Computed values

trigonal MgMn2As2 [P-3m1, #164]
functional: r²SCAN
calculated E_g^dir: 1.16 eV

hexagonal Rb2GeBr6 [P63mc, #186]
functional: HSE
calculated bandgap: 2.0 eV

cubic perovskite rubidium magnesium fluoride [Pm-3m, #221]
functional: r²SCAN
volume: 13 Å3/atom

tetragonal LaLuOs4P4 [P4/mmm, #123]
functional: r²SCAN
formation enthalpy: -0.8 eV/atom

MnV2O4 [Fd-3m]
functional: r²SCAN+U
formation enthalpy: -2.4 eV/atom

monoclinic Te3Cl2 (tritellurium dichloride) [P21/c, #14]
functional: r²SCAN+rVV10
volume: 31 Å3/atom
experiment: volume = 30.26 Å³/atom (diffraction)

CsHfF5 [Pnma]
functional: r²SCAN
total magnetic moment per atom: 0.0 μB per atom

tetragonal Sr9Mn2Bi6O2 [P4mm, #99]
functional: r²SCAN
D_calc: 5.93 g cm⁻³
E_compound − E_competing phases: 58 meV per atom
E_coh: 3.54 eV/atom
DOS at E_F: 0.11 per eV per atom

rock-salt mercury sulfide
functional: GGA-PBE
calculated bandgap: 0.0 eV
experiment: HgS (cinnabar (alpha), P3121): band gap = 2.1 eV (direct)

VF2 [Pbcn]
functional: r²SCAN+U
calculated E_g^dir: 2.75 eV

trigonal ordered Cs0.5Na2.5P [P3m1, #156]
functional: r²SCAN
calculated bandgap: 0.4 eV

Mn2F5 [C2/m]
functional: r²SCAN+U
D_calc: 3.64 g cm⁻³
E_compound − E_competing phases: 41 meV per atom
experiment: Mn2F5 (phase not stated): density = 3.93 g/cm³ (powder, X-ray density from the cell, X-ray diffraction)

hexagonal RbMoAs [P63/m, #176]
functional: r²SCAN
volume: 30 Å3/atom

PbIF [R-3m]
functional: r²SCAN+rVV10
total magnetic moment per atom: 0.0 μB per atom

orthorhombic BaMgAg [Pnma, #62]
functional: GGA-PBE
D_calc: 4.77 g cm⁻³
E_compound − E_competing phases: -13 meV per atom
E_coh: 2.20 eV/atom
DOS at E_F: 0.82 per eV per atom

Pb2HgCrO6 [P21/m]
functional: r²SCAN
volume: 16 Å3/atom
experiment: Pb2HgCrO6 (P-1): volume = 16.56 Å³/atom (293 K, diffraction)

fcc thorium, no spin
functional: r²SCAN
bulk modulus B: 56 GPa
experiment: Th (Fm-3m): bulk modulus = 54.3 GPa (298 K)

Ta3B2 [P4/mbm]
functional: GGA-PBE
formation enthalpy: -0.7 eV/atom

tetragonal NaCo2Te2 [I4/mmm, #139]
functional: r²SCAN
remark: the magnetic order is undecided
total magnetic moment per atom: 0.0 μB per atom

MnF2 [P42/nmc]
functional: r²SCAN+U
site magnetic moment (max.): 4.31 μ_B
saturation magnetization: 0.00 T
energy by which FM order is favored over the best competing order: -8 meV per magnetic atom
experiment: MnF2 (rutile, P42/mnm): ordered moment = 5 μB (for Mn)

CoSbS [P213]
functional: GGA-PBE
volume: 17 Å3/atom
experiment: CoSbS (Pmn21): volume = 17.15 Å³/atom (diffraction)

tetragonal Ba2Pd3O4Cl2 [I4/mmm, #139]
functional: HSE
formation enthalpy: -1.5 eV/atom

cubic TaCo5 [F-43m, #216]
functional: r²SCAN
formation enthalpy: 0.0 eV/atom

orthorhombic Ra4CrO5 [Cmcm, #63]
functional: r²SCAN+U+rVV10
total magnetic moment per atom: 0.0 μB per atom

tetragonal MgAs4 [P41212, #92]
functional: r²SCAN
total magnetic moment per atom: 0.0 μB per atom

Y3CHSe2 [P63/mmc], start: r²SCAN
functional: GW (G0W0 from r²SCAN)
calculated bandgap: 1.3 eV

K2NiF4-type Rb2MgF4 [I4/mmm, #139]
functional: r²SCAN
D_calc: 3.98 g cm⁻³
E_compound − E_competing phases: -18 meV per atom
E_coh: 4.33 eV/atom

hexagonal Tl2Cd2Te3 [P63/mmc, #194]
functional: r²SCAN
total magnetic moment per atom: 0.0 μB per atom

Dy2Al3Si2 [C2/m]
functional: r²SCAN
volume: 19 Å3/atom
experiment: volume = 18.78 Å³/atom (diffraction)

rhombohedral LiVO3 (lithium metavanadate) [R3c, #161]
functional: GGA-PBE
D_calc: 3.58 g cm⁻³
E_compound − E_competing phases: 89 meV per atom
E_coh: 5.58 eV/atom
experiment: LiVO3 (C2/c): density = 3.005 g/cm³ (single crystal, Archimedes)

rhombohedral KCaCl3 (potassium calcium chloride) [R3c, #161]
functional: HSE
calculated E_g^dir: 6.82 eV

CaEu2H5Br [R3m]
functional: r²SCAN
formation enthalpy: -0.9 eV/atom